Calculated properties

DFT (r2SCAN) predicts that Bi$_4$O$_4$TeSe (Cmmm) (+2% [010] uniaxial strain) has a unit-cell parameter a of 5.561 angstrom, a unit cell dimension b of 12.81 angstrom, a cell length c of 5.561 angstrom, a crystal density of 9.278 g/cm3, a mean distance to the closest neighbouring atom of 2.546 angstrom and a shortest center-to-vertex distance in the Te coordination polyhedron of 3.390 angstrom.

DFT-PBE predicts that AuIn$_2$ (R3m) has a unit-cell parameter a of 3.692 angstrom, a cell length c of 18.99 angstrom, a crystal density of 9.478 g/cm3 and a mean distance to the closest neighbouring atom of 2.877 angstrom. When AuIn2 (Fm-3m) is measured, the density is 10.3 g/cm³.

DFT-PBEsol predicts that NiPdGeSi (Pm) has a unit-cell parameter a of 5.449 angstrom, a unit cell dimension b of 3.452 angstrom, a cell length c of 5.916 angstrom, a crystal density of 7.934 g/cm3, a mean distance to the closest neighbouring atom of 2.370 angstrom and an angle between the a and c axes of the conventional cell of 90.28 degrees.

DFT-PBE predicts that ScInN$_2$ (C2/m) has a unit-cell parameter a of 16.91 angstrom, a unit cell dimension b of 3.265 angstrom, a cell length c of 5.656 angstrom, a crystal density of 6.327 g/cm3, a mean distance to the closest neighbouring atom of 2.285 angstrom and an angle between the a and c axes of the conventional cell of 108.8 degrees.

DFT-PBEsol gives In$_4$Sb$_3$I$_3$ (P2/m) a unit-cell parameter a of 7.287 angstrom, a unit cell dimension b of 4.636 angstrom, a cell length c of 9.804 angstrom, a crystal density of 6.043 g/cm3, a mean distance to the closest neighbouring atom of 2.910 angstrom and an angle between the a and c axes of the conventional cell of 90.22 degrees.

DFT-PBE predicts that a freestanding sheet of LuLaTe$_6$ has a unit-cell parameter a of 4.360 angstrom, a mean distance to the closest neighbouring atom of 3.142 angstrom, a thickness d from the bottommost to the topmost atom of 9.328 angstrom, a shortest center-to-vertex distance in the Te coordination polyhedron of 3.083 angstrom and a maximum distance from Te to its first-shell neighbors of 3.414 angstrom.

DFT-PBE gives Y$_2$NiTiO$_6$ (P4/mmm) (remark: not the ground state) a unit-cell parameter a of 3.833 angstrom, a cell length c of 7.711 angstrom, a crystal density of 5.577 g/cm3 and a mean distance to the closest neighbouring atom of 2.045 angstrom.

DFT-PBE gives HfZr$_3$O$_8$ (P$\bar{4}$m2) ((001) in-plane biaxial strain of +3%) a unit-cell parameter a of 3.722 angstrom, a cell length c of 10.43 angstrom, a crystal density of 6.668 g/cm3, a mean distance to the closest neighbouring atom of 2.104 angstrom, a shortest center-to-vertex distance in the Hf coordination polyhedron of 2.098 angstrom and a maximum distance from Hf to its first-shell neighbors of 2.098 angstrom.

DFT-PBE gives Cd$_4$S$_3$Se (P3m1) ((0001) in-plane biaxial strain of -1.5%) a unit-cell parameter a of 4.181 angstrom, a cell length c of 14.02 angstrom, a crystal density of 4.887 g/cm3, a mean distance to the closest neighbouring atom of 2.572 angstrom, a shortest center-to-vertex distance in the Se coordination polyhedron of 2.634 angstrom and a maximum distance from Se to its first-shell neighbors of 2.678 angstrom.

DFT-PBE gives Fe$_8$Co$_7$Ni (P4/mmm) ((001) in-plane biaxial strain of -1%) a unit-cell parameter a of 2.819 angstrom, a cell length c of 23.03 angstrom, a crystal density of 8.328 g/cm3, a mean distance to the closest neighbouring atom of 2.456 angstrom, a shortest center-to-vertex distance in the Co coordination polyhedron of 2.449 angstrom and a maximum distance from Co to its first-shell neighbors of 2.459 angstrom.

DFT-PBEsol predicts that ZrTi2FeNi2 (P21/m) has a unit-cell parameter a of 2.995 angstrom, a unit cell dimension b of 4.102 angstrom, a cell length c of 13.67 angstrom, a crystal density of 7.142 g/cm3, a mean distance to the closest neighbouring atom of 2.488 angstrom and an angle between the a and c axes of the conventional cell of 94.02 degrees.

DFT-PBEsol predicts that Co$_2$NiCu$_2$ (P3m1) (-1.5% [0001] uniaxial strain) has a unit-cell parameter a of 2.482 angstrom, a cell length c of 19.99 angstrom, a crystal density of 9.458 g/cm3, a mean distance to the closest neighbouring atom of 2.434 angstrom, a shortest center-to-vertex distance in the Ni coordination polyhedron of 2.399 angstrom and a maximum distance from Ni to its first-shell neighbors of 2.482 angstrom.

PBE+D3(BJ) predicts that AlB$_7$N$_8$ (Imm2) has a unit-cell parameter a of 2.576 angstrom, a unit cell dimension b of 26.61 angstrom, a cell length c of 4.530 angstrom, a crystal density of 2.296 g/cm3 and a mean distance to the closest neighbouring atom of 1.477 angstrom.

PBE+D3(BJ) gives hexagonal Re1 S8 W3 (P-6m2) (pressurized to 1.5 GPa) a unit-cell parameter a of 3.134 angstrom, a cell length c of 23.71 angstrom, a crystal density of 8.183 g/cm3, a mean distance to the closest neighbouring atom of 2.400 angstrom and an avg. NN distance at the W site (6 neighbors) of 2.402 angstrom.

DFT-PBE gives SrHfH6 (R-3m) a unit-cell parameter a of 3.551 angstrom, a cell length c of 18.52 angstrom, a crystal density of 6.705 g/cm3 and a mean distance to the closest neighbouring atom of 2.014 angstrom.

DFT-PBE predicts that Sm$_2$Co$_3$Ge$_5$ (C2/c) has a unit-cell parameter a of 11.27 angstrom, a unit cell dimension b of 11.82 angstrom, a cell length c of 5.836 angstrom and an angle between the a and c axes of the conventional cell of 120.1 degrees. In experiments on it, a = 11.202, b = 11.886, c = 5.78 Å (single crystal, 295 K, single-crystal X-ray diffraction, on the paper's own axes).

DFT-PBE gives Mn$_3$PdN antiperovskite (nonmagnetic calculation) a unit-cell parameter a of 3.783 angstrom, a crystal density of 8.752 g/cm3 and a mean distance to the closest neighbouring atom of 2.048 angstrom. Measurements on Mn3PdN (Pm-3m) find a = 3.979 Å (diffraction).

DFT-PBE predicts that In$_4$P$_2$AsSb (R3m) ((0001) in-plane biaxial strain of +1.6%) has a unit-cell parameter a of 4.440 angstrom, a cell length c of 42.62 angstrom, a crystal density of 4.916 g/cm3, a mean distance to the closest neighbouring atom of 2.645 angstrom, a shortest center-to-vertex distance in the Sb coordination polyhedron of 2.794 angstrom and a maximum distance from Sb to its first-shell neighbors of 2.868 angstrom.

DFT-PBE gives Pt2Si (I4/mmm) (+2.4% biaxial strain in the (110) plane) a unit-cell parameter a of 3.993 angstrom, a cell length c of 6.164 angstrom, a crystal density of 14.15 g/cm3, a mean distance to the closest neighbouring atom of 2.522 angstrom, a shortest center-to-vertex distance in the Si coordination polyhedron of 2.522 angstrom and a maximum distance from Si to its first-shell neighbors of 2.522 angstrom. As measured, unstrained Pt2Si (I4/mmm) has a density of 16.268 g/cm³ (X-ray). As measured, unstrained Pt2Si (tetragonal, I4/mmm) has a = 3.933, c = 5.91 Å.

DFT-PBEsol predicts that NiZnSb (F$\bar{4}$3m) has a unit-cell parameter a of 5.848 angstrom, a crystal density of 8.165 g/cm3, a mean distance to the closest neighbouring atom of 2.532 angstrom, a shortest center-to-vertex distance in the Ni coordination polyhedron of 2.532 angstrom and a maximum distance from Ni to its first-shell neighbors of 2.532 angstrom.

DFT-PBE gives IrCo$_3$Si$_4$ (R3) ((0001) in-plane biaxial strain of -3%) a unit-cell parameter a of 6.212 angstrom, a cell length c of 8.073 angstrom, a crystal density of 8.890 g/cm3, a mean distance to the closest neighbouring atom of 2.322 angstrom, a shortest center-to-vertex distance in the Si coordination polyhedron of 2.311 angstrom and a maximum distance from Si to its first-shell neighbors of 2.898 angstrom.

DFT-PBEsol predicts that NaBiS$_2$ (R$\bar{3}$m) ((0001) in-plane biaxial strain of +0.75%) has a unit-cell parameter a of 4.042 angstrom, a cell length c of 20.03 angstrom, a crystal density of 5.203 g/cm3, a mean distance to the closest neighbouring atom of 2.848 angstrom, a shortest center-to-vertex distance in the Na coordination polyhedron of 2.915 angstrom and a maximum distance from Na to its first-shell neighbors of 2.915 angstrom.

DFT-PBEsol gives AgInPBr (I2$_1$2$_1$2$_1$) (P = 2 GPa) a unit-cell parameter a of 5.944 angstrom, a unit cell dimension b of 6.245 angstrom, a cell length c of 11.32 angstrom, a crystal density of 5.274 g/cm3, a mean distance to the closest neighbouring atom of 2.494 angstrom and a shortest center-to-vertex distance in the P coordination polyhedron of 2.381 angstrom.

DFT-PBE gives AuGaSeTe (P3m1) (at 2 GPa) a unit-cell parameter a of 4.316 angstrom, a cell length c of 6.922 angstrom, a crystal density of 7.038 g/cm3, a mean distance to the closest neighbouring atom of 2.525 angstrom and an avg. NN distance at the Ga site (4 neighbors) of 2.657 angstrom.

DFT-PBEsol gives In3GaAl2N6 (Cm) (-1.2% biaxial strain in the (001) plane) a unit-cell parameter a of 12.09 angstrom, a unit cell dimension b of 3.278 angstrom, a cell length c of 8.016 angstrom, a crystal density of 5.966 g/cm3, a mean distance to the closest neighbouring atom of 1.974 angstrom and a shortest center-to-vertex distance in the In coordination polyhedron of 2.075 angstrom.

DFT-PBEsol predicts that Cd$_2$Mg$_6$S$_5$Se$_3$ (P3m1) has a unit-cell parameter a of 4.108 angstrom, a cell length c of 26.66 angstrom, a crystal density of 3.271 g/cm3, a mean distance to the closest neighbouring atom of 2.483 angstrom, a shortest center-to-vertex distance in the S coordination polyhedron of 2.440 angstrom and a maximum distance from S to its first-shell neighbors of 2.522 angstrom.

DFT (r2SCAN) predicts that AsAl$_2$BN$_4$ (Cm) (P = 6 GPa) has a unit-cell parameter a of 10.89 angstrom, a unit cell dimension b of 2.816 angstrom, a cell length c of 4.857 angstrom, a crystal density of 4.381 g/cm3 and a mean distance to the closest neighbouring atom of 1.752 angstrom.

rVV10 gives Ga2B2N3As (Pmm2) (at 2 GPa) a unit-cell parameter a of 3.091 angstrom, a unit cell dimension b of 6.649 angstrom, a cell length c of 5.415 angstrom, a crystal density of 4.148 g/cm3, a mean distance to the closest neighbouring atom of 1.723 angstrom and a shortest center-to-vertex distance in the B coordination polyhedron of 1.481 angstrom.

DFT-PBE gives BaYAgCuO$_5$ (P4mm) a unit-cell parameter a of 3.975 angstrom, a cell length c of 7.960 angstrom, a crystal density of 6.306 g/cm3, a mean distance to the closest neighbouring atom of 2.161 angstrom, a shortest center-to-vertex distance in the Y coordination polyhedron of 2.422 angstrom and a maximum distance from Y to its first-shell neighbors of 2.429 angstrom.

DFT-PBE gives Hf5NbC3N3 (P3m1) (+0.5% biaxial strain in the (0001) plane) a unit-cell parameter a of 3.249 angstrom, a cell length c of 15.77 angstrom, a crystal density of 12.25 g/cm3, a mean distance to the closest neighbouring atom of 2.280 angstrom, a shortest center-to-vertex distance in the N coordination polyhedron of 2.281 angstrom and a maximum distance from N to its first-shell neighbors of 2.321 angstrom.

DFT (r2SCAN) predicts that Ta$_2$WTiSi$_4$ (Pmm2) has a unit-cell parameter a of 3.031 angstrom, a unit cell dimension b of 7.970 angstrom, a cell length c of 5.069 angstrom, a crystal density of 9.574 g/cm3 and a mean distance to the closest neighbouring atom of 2.612 angstrom.

DFT-PBEsol gives LiBaAs (P$\bar{6}$m2) a unit-cell parameter a of 4.493 angstrom, a cell length c of 4.537 angstrom, a crystal density of 4.588 g/cm3 and a mean distance to the closest neighbouring atom of 2.878 angstrom.